According to PET-OMAD-S (machine-learned potential), TiNbTa₄C₆ (C2/m) has an incompressibility of 289 GPa. At the PET-OMat-S (machine-learned potential) level, FeIr₂Rh (I4̄m2) shows an incompressibility of 210 GPa. At the DFT (PBEsol) level, nickel diphosphide (Pnnm) shows an incompressibility of 159 GPa. At the rVV10 level, Ca₂CdBr₆ (C2/m) shows an incompressibility of 19 GPa. According to DFT (PBEsol), LaScPd2 (P4/mmm) has an incompressibility of 96 GPa. According to PET-OMat-S (machine-learned potential), In₅P₂As₂Sb (I4̄m2) has an incompressibility of 48 GPa. According to DFT (PBEsol), MgZrP₂ (R3̄m) has an incompressibility of 96 GPa. At the DFT (PBEsol) level, LaVO4 (I41/a) (started as I41/a) shows an incompressibility of 136 GPa. Measurements on LaVO4 (P21/c) find a bulk modulus of 106 GPa (equation of state). At the HISS level, Rb₅NaS₂Te (P4/mmm) shows an incompressibility of 13 GPa. According to DFT (PBEsol), LiYRhAs (F4̄3m) has an incompressibility of 111 GPa. At the DFT (PBEsol) level, Ni₂GeSb (P6̄m2) shows an incompressibility of 143 GPa. According to hybrid DFT (HSE06), Pd₄Cu₂InSn (Cmmm) has an incompressibility of 148 GPa. At the DFT (r2SCAN) level, EuAg₃Ga (I4mm) shows an incompressibility of 65 GPa. According to SevenNet-l3i5 (machine-learned potential), RuPd₅ (P6̄2m) has an incompressibility of 197 GPa. According to DFT (PBEsol), TaMoCoPt (Pmmm) has an incompressibility of 274 GPa. According to DFT (PBEsol), LiZrRuSb (F-43m) has an incompressibility of 148 GPa. At the PET-MAD-S 1.6 (machine-learned potential) level, YIn₂GaN₄ (P3m1) shows an incompressibility of 135 GPa. According to DFT (PBEsol), AlAsS₃Se (P1) has an incompressibility of 20 GPa. At the DFT (PBEsol) level, A15 Mo₃Ga shows an incompressibility of 249 GPa. At the MACE-MPA-0 (machine-learned potential) level, Ba2RuCuN (P4/mmm) shows an incompressibility of 38 GPa. At the DFT (PBEsol) level, Sr₂ZrTiO₆ (C2/m) shows an incompressibility of 170 GPa. At the EAM (force field) level, Ti₄Fe (I4/m) shows an incompressibility of 118 GPa. At the PET-MAD-S 1.6 (machine-learned potential) level, TiVNb₆ (P4/mmm) shows an incompressibility of 124 GPa. At the DFT (PBEsol) level, Mo₃Au₂ (I4/mmm) shows an incompressibility of 213 GPa. At the PET-OMat-S (machine-learned potential) level, Cu2InGaSe3S (Cm) shows an incompressibility of 60 GPa. According to DFT (PBEsol), CaCrMnP₂ (I4̄m2) has an incompressibility of 105 GPa. At the optB88-vdW level, Zn₂SCl₂ (P3̄m1) shows an incompressibility of 42 GPa. At the DFT (PBEsol) level, Li₂AgBiI₆ (R3) shows an incompressibility of 17 GPa. At the MACE-MPA-0 (machine-learned potential) level, YPdZn₂Al (Imm2) shows an incompressibility of 77 GPa. At the PET-MAD-S 1.6 (machine-learned potential) level, ScPd₅Si (P4/mmm) shows an incompressibility of 136 GPa. According to DFT (r2SCAN), HfPd₂Cu (P4/mmm) has an incompressibility of 176 GPa. At the SevenNet-l3i5 (machine-learned potential) level, Ti₃W₅ (C2) shows an incompressibility of 203 GPa.